DFT results

Task: estimate the DFT-HSE06 result for MgZn3Se3Te [P3m1, no. 156].
Answer: theoretical Eg^dir 1.616 eV

Q: What does r2SCANh give for C8H6N2O2S4 [P-1] (at 2 GPa)?
A: The theoretical Eg^dir is 1.669 eV.

Q: What does rVV10 give for C8H18As2O4 [C2/m, no. 12]?
A: The theoretical Eg^dir is 4.136 eV.

Q: What does DFT-HSE06 give for Zn3Hg2STe4 [R3m, no. 160]?
A: The theoretical Eg^dir is 0.632 eV.

Q: What does DFT-HSE06 give for FeSeO [P21/c] (at 15 GPa)?
A: The theoretical Eg^dir is 2.973 eV.

Task: estimate the evGW0@r2SCAN result for cation-ordered rock-salt Li3NbO4.
Answer: theoretical Eg^dir 6.670 eV

Q: What does B3LYP give for InAl2GaAs2Bi2 [Cm, no. 8]?
A: The theoretical Eg^dir is 0.398 eV.

Q: What does HSEsol give for C16H4Br4N4 [P-1, no. 2] (+3.6% equibiaxial strain in (100))?
A: The theoretical Eg^dir is 2.398 eV and the directionally averaged hole effective mass (harmonic mean) is 2.006 mₑ.

Task: estimate the DFT-HSE06 result for LiHg2InSe2S2 [P-4] (+1% biaxial strain in the (001) plane).
Answer: theoretical Eg^dir 1.535 eV

Q: What does RS-DDH give for SnO [Pmn2_1, no. 31] (-1.5% (100) biaxial strain, out-of-plane dimension fixed)?
A: The theoretical Eg^dir is 2.713 eV.
Measurements on unstrained SnO (P4/nmm) find a smallest direct gap of 2.27 eV.

Q: What does HSE06+D3(BJ) give for C8H4N2S2 [P21/c] (at 2 GPa)?
A: The theoretical Eg^dir is 3.633 eV and the directionally averaged hole effective mass (harmonic mean) is 1.873 mₑ.

Q: What does PBE0 give for ScGa2InN4 [Pmm2, no. 25]?
A: The theoretical Eg^dir is 3.156 eV and the 50th-percentile optical transition energy is 8.055 eV.

Task: estimate the HSE06+D3 result for CS2 [R-3c, no. 167] (under 1 GPa).
Answer: theoretical Eg^dir 3.895 eV

Task: estimate the M08-HX result for Cu3TaS3Te [R3m, no. 160].
Answer: theoretical Eg^dir 5.391 eV

Q: What does rev-vdW-DF2 give for InGa5Te3Se3 [Cm, no. 8] (-0.5% equibiaxial strain in (001))?
A: The theoretical Eg^dir is 0.691 eV.

Task: estimate the DFT-PBEsol result for Sr2Ca2Sb2Se [I4/mmm, no. 139] (same cell size and shape as Sr2Ca2Sb2S).
Answer: theoretical Eg^dir 0.926 eV

Q: What does r2SCAN0 give for Rb3AlF6 [I4/mmm, no. 139] (same cell size and shape as Cs3AlF6)?
A: The theoretical Eg^dir is 8.180 eV.

Task: estimate the rVV10 result for C7H5NO5 [P-1] (remark: doubtful: the cell isn't fully relaxed).
Answer: theoretical Eg^dir 2.324 eV

Q: What does DSH give for beta-tridymite SiO2 [P63/mmc] (+3.6% shear strain between [1-100] and [0001])?
A: The theoretical Eg^dir is 10.54 eV.
In experiments on unstrained SiO2 (P42/mnm), the optical gap is 8.75 eV (single crystal, 290 K, optical absorption threshold).

Q: What does r2SCAN+D3(BJ) give for C23H12F3NO6Te4 [P-1, no. 2]?
A: The theoretical Eg^dir is 1.011 eV.

Q: What does DFT (LDA) give for BeZnSn2As4 [I-42m, no. 121] (remark: doubtful: the gap is so narrow that the bands may be crossed or inverted)?
A: The theoretical Eg^dir is 0.086 eV.

Task: estimate the r2SCANh result for Ga2S2ClI [Pmm2].
Answer: theoretical Eg^dir 1.664 eV

Q: What does DFT-HSE06 give for Tl2VSCl5 [I4mm]?
A: The theoretical Eg^dir is 2.102 eV.

Q: What does DFT-HSE06 give for CsAuSe2 [P4/mbm, no. 127] (under 0.5 GPa)?
A: The theoretical Eg^dir is 2.168 eV and the directionally averaged hole effective mass (harmonic mean) is 1.092 mₑ.